Computed values

We ran r2SCAN on pyrophanite (manganese metatitanate) (remark: not the ground state) and found that its cell volume per atom is 10.8 Å³/atom. In experiments on MnTiO3 (R-3), the volume is 10.89 Å³/atom (diffraction).

When Sr₂HfZrO₆ (strontium hafnium zirconium oxide) (space group I4/m, No. 87) is calculated with PBEsol, the cell volume per atom is 13.6 Å³/atom.

We ran PBE on In2B2N3As (space group Cm) and found that its cell volume per atom is 13.0 Å³/atom.

When gallium mononitride (space group P6₃/mmc, No. 194) is calculated with LDA, the cell volume per atom is 15.4 Å³/atom. Measurements on GaN (P63mc) find a volume of 11.52 Å³/atom (diffraction).

When Ga4PAsSb2 (space group Cm) (+1.6% biaxial strain in the (001) plane) is calculated with SevenNet-0 (machine-learned potential), the cell volume per atom is 26.1 Å³/atom.

When LaBiFe₂O₆ (lanthanum bismuth iron oxide) (space group R3, No. 146) (-3% biaxial strain in the (11-20) plane) is calculated with PET-OMat-S+D3(BJ) (machine-learned potential), the cell volume per atom is 11.9 Å³/atom.

We ran PET-OMat-S (machine-learned potential) on Ti₃VSi₄ (titanium vanadium silicide) (space group Pm, No. 6) (at 20 GPa) and found that its cell volume per atom is 13.0 Å³/atom.

We ran SevenNet-l3i5 (machine-learned potential) on Ta2Nb3C5 (space group P-6m2) and found that its cell volume per atom is 11.7 Å³/atom.

We ran PET-MAD-S 1.6 (machine-learned potential) on LaY₄N₅ (lanthanum yttrium nitride) (space group R3̄m, No. 166) (-1% biaxial strain in the (0001) plane) and found that its cell volume per atom is 15.2 Å³/atom.

When Cd₃SSe₂ (space group P3̄m1, No. 164) is calculated with LDA, the cell volume per atom is 21.1 Å³/atom.

When fluorite hafnium dioxide is calculated with PBE, the cell volume per atom is 10.9 Å³/atom. Experimentally, HfO2 (Fm-3m) has a volume of 11.15 Å³/atom (diffraction).

We ran r2SCAN on Hf4WSi5 (space group R-3m) and found that its cell volume per atom is 18.3 Å³/atom.

When Pb₂Si₂CGe₃ (space group Cmm2, No. 35) is calculated with SevenNet-l3i5 (machine-learned potential), the cell volume per atom is 23.6 Å³/atom.

We ran r2SCAN on ordered Hf₀.₅Zr₀.₅O₂ (space group Cmmm, No. 65) and found that its cell volume per atom is 12.6 Å³/atom.

We ran PBE on In₂GaAl₃As₆ (indium gallium aluminum arsenide) (space group Cm, No. 8) and found that its cell volume per atom is 25.4 Å³/atom.

We ran LDA on 2H-WSe2 (space group P63/mmc) (+2.4% biaxial strain in the (0001) plane) and found that its cell volume per atom is 20.3 Å³/atom. In experiments on unstrained WSe2 (P63/mmc), the volume is 20.15 Å³/atom (diffraction).